Computed values

compound; symmetry; theory; shear modulus [GPa]; Young's modulus [GPa]; Poisson ratio; density [g/cm³]; hydrostatic bulk modulus [GPa]; universal anisotropy index; measured
CaMg₃Pd₂; P6/mmm, #191; r²SCAN; 30.3; 77.9; 0.28; 4.33; 58.7; 0.21; -
Sc₄GaSnC₂; P-6m2, #187; r²SCAN; 69.0; 168; 0.22; 4.60; 98.0; 0.14; -
Ba₂AuBi₂; C2/m, #12; r2SCAN+rVV10; 19.5; 49.4; 0.27; 8.21; 34.4; 0.55; -
V₂WRu₉; R3m, #160; r²SCAN; 139; 361; 0.30; 12.1; 302; 0.13; -
beta-indium monoselenide; P6₃/mmc, #194; r2SCAN+rVV10; 15.1; 38.3; 0.27; 5.44; 25.8; 1.4; "density 5.55 g/cm³ (hexagonal); InSe (3-layer polytype, R3m): bulk modulus 24 GPa (single crystal, single-crystal X-ray diffraction under pressure)"
SrGeWO₆; P312, #149; r²SCAN; 48.2; 126; 0.31; 6.05; 98.5; 1.6; -
Y₃Pd₂Cu; P2₁/m, #11; r²SCAN; 25.8; 70.1; 0.36; 6.80; 82.0; 0.24; -
K3Ba2UO6; C2/m; r2SCAN+U; 28.1; 72.4; 0.29; 5.20; 53.9; 0.85; -
Zr₄Co₇Ga₆; Im-3m, #229; r²SCAN; 75.2; 191; 0.27; 7.98; 138; 0.34; -
Pd2CuAu2; C2/m; r²SCAN; 37.0; 103; 0.40; 14.5; 167; 3.4; -
ordered Mg₃.₅Zn₀.₅Pd; P3m1, #156; r²SCAN; 22.9; 60.3; 0.32; 3.72; 55.3; 0.19; -
Rb₂UOs₃O₁₂; C2, #5; r²SCAN; 68.1; 169; 0.24; 7.00; 105; 0.37; -